First-principles data

compound & symmetry & system & functional & cell volume per atom [Å³ per atom] & experiment \\
\hline
praseodymium nitride & Fm$\bar{3}$m, #225 & (001) in-plane biaxial strain of +0.5% & DFT (PBEsol) & 15.5 & unstrained PrN (Fm-3m): volume 17.12 Å³/atom (diffraction) \\